Calculated properties

zinc-blende TaC, neutral missing Ta atom (V_Ta), 32-atom supercell, C-rich conditions by PET-MAD-S 1.6 (machine-learned potential) => defect formation energy 3.89 eV
wurtzite InN [P63mc], (10-10) surface, 6.2 Å film by GGA-PBE => surface energy 1.10 J/m2
InAlPAs [R3m], (112̄0) slab, slab thickness = 6.2 Å by PET-OMat-S (machine-learned potential) => surface energy 0.58 J/m2
In₆Te₃Se₂S [P3m1] by PET-OMat-S+D3(BJ) (machine-learned potential) => elastic constant C44 9.22 GPa, Poisson's ratio (Hill average) 0.291
H₂NiO₂ [P3̄m1], nanosheet, 4 layers thick by DFT-LDA => cleavage energy 1.07 J/m2
NbWS₄ [Pmma], nanosheet, 2 layers thick by optB88-vdW => cleavage energy 0.47 J/m2
In₂GaTe₂Se [P3m1] by revTPSS => density of states within about 0.4 eV of the Fermi level 0.381 states/eV per atom
ordered Zr₀.₇₅Ti₀.₂₅C [Pm3̄m], neutral missing Zr atom (V_Zr), pure-element reservoirs, 32-atom supercell by DFT-LDA (remark: doubtful: it includes the strain energy of another functional's geometry) => defect formation energy 9.79 eV
Cu [I4/mmm], -0.8% biaxial strain in the (001) plane by DFT-LDA => density of states within about 0.4 eV of the Fermi level 0.292 states/eV per atom
Al4P3As [R3m], (11-20) surface, 7.9 Å film by GGA-PBE => calculated smallest direct gap 1.533 eV
Sc₂In₂AlN₅ [R3m], neutral missing Al atom (V_Al), 40-atom simulation cell by GGA-PBEsol => calculated widest gap near the Fermi level 1.012 eV, calculated gap between filled and empty levels 0.000 eV
gamma-SnF₂ [P4₁2₁2], In atom occupying a Sn lattice site (In_Sn), with 25% indium by mBJ => calculated gap between filled and empty levels 2.719 eV
Mo4S2Se5Te [P3m1] by PBE+D3(BJ) => lattice constant a 3.267 Å, lattice constant c 25.32 Å
ordered Al₀.₇₅In₀.₂₅N [P6₃mc] by RPBE (remark: doubtful: it includes the strain energy of another functional's geometry) => energy of formation -0.96 eV/atom
GaAl₅N₆ [Cm], C atom occupying a N lattice site (C_N) (site 2 of 6), 1 in every 18 substituted by r2SCAN+D3(BJ)-ATM => net spin moment of the cell 1 μB, largest spin moment on one atom 0.360 μB
Y₂TaNbO₈ [C2], neutral Nb-on-Y antisite (Nb_Y) (site 1 of 2), 24-atom simulation cell by GGA-PBEsol (remark: doubtful: the moment doesn't fit the electron count, so bands are partly filled on this k-mesh) => net spin moment of the cell 1.663 μB, largest spin moment on one atom 0.987 μB
Hf₃Cu₄Ge₂ [P6̄2m], neutral missing Hf atom (V_Hf), pure-element reservoirs, 27-atom supercell by DFT-LDA => defect formation energy 3.06 eV
YLuO₃ [P3m1], Ti atom occupying an Y lattice site (Ti_Y), 1 in every 6 substituted by PET-OMat-S+D3(BJ) (machine-learned potential) => substitution energy 2.46 eV
In2Ga3As5 [R3m], (11-20) surface, 8.2 Å film by r2SCAN+D3(BJ) (remark: doubtful: it includes the strain energy of another functional's geometry) => surface energy 0.72 J/m2
WSeS [P6̄m2], Te atom occupying a S lattice site (Te_S), 1 in every 8 substituted by DFT-LDA (remark: doubtful: it includes the strain energy of another functional's geometry) => substitution energy 1.40 eV
NbSe₂ [P6₃/mmc], neutral missing Se atom (V_Se) (site 2 of 2), 36-atom simulation cell by PBE+D3(BJ) => mean outward shift of the defect site's first shell of neighbours 0.250 Å, largest shift of a host atom 0.522 Å
PtAuBiSn [P3m1] by AM05 (remark: doubtful: the cell and its end members may not have kept one structure) => energy of mixing from Pt2BiSn and Au2BiSn in the P-6m2 structure 1.637 meV/atom
ordered Sn₀.₅Ge₀.₅Te [Cm], (010) slab, slab thickness = 4.3 Å by DFT-LDA => calculated band gap 0.41 eV
ordered HfS₀.₅Se₁.₅ [P3̄m1], nanosheet, 2 layers thick by HSE06@PBE => calculated band gap 1.42 eV; vs observed: bulk HfS0.5Se1.5 (alloy, P-3m1): band gap = 1.35 eV (300 K, optical absorption edge)
Zr₄C₃N [Pm3̄m] by MACE-MPA-0 (machine-learned potential) => shear modulus (Hill average) 189.8 GPa, Young's modulus (Hill average) 461.0 GPa, energy of mixing from ZrN and ZrC in the Fm-3m structure -34.45 meV/atom, Poisson's ratio (Hill average) 0.215, longitudinal speed of sound in a polycrystal 8.837 km/s, transverse speed of sound in a polycrystal 5.327 km/s
ordered MgSe₀.₂₅Te₀.₇₅ [P4̄m2], P atom occupying a Se lattice site (P_Se), 1 in every 4 substituted by HSE06@PBE => calculated widest gap near the Fermi level 1.954 eV, calculated gap between filled and empty levels 0.956 eV, net spin moment of the cell 1 μB, largest spin moment on one atom 0.198 μB
W3MoSi8 [C2/m], neutral H interstitial, 36-atom cell by r2SCAN meta-GGA => density of states within about 0.4 eV of the Fermi level 0.110 states/eV per atom
Si₂CN₄ [Aea2], (100) slab, slab thickness = 11.1 Å by PET-OMAD-S (machine-learned potential) => surface energy 1.27 J/m2
ZrNbN₂ [P3m1], neutral Nb-on-Zr antisite (Nb_Zr), pure-element reservoirs, 36-atom supercell by GGA-PBEsol => defect formation energy 1.06 eV
CoNiGeSi [Pmc2₁], (010) slab, slab thickness = 17.5 Å by DFT-LDA (remark: doubtful: it includes the strain energy of another functional's geometry) => surface energy 2.47 J/m2
ordered Mg₀.₅Zn₀.₅O, (110) surface slab, thickness ≈ 8 Å, indexed as {100} in the underlying cubic cell, Ge substituted for the outermost Zn by GGA-PBEsol => ionization energy 4.39 eV
SnSi₃C₂Ge₂ [Pmm2], Sb atom occupying a Ge lattice site (Sb_Ge) (2-fold site), ε_biaxial = +3%, strain plane (001) in the ordered-cell basis, doping level 1/8 by optB88-vdW => density of states within about 0.4 eV of the Fermi level 0.226 states/eV per atom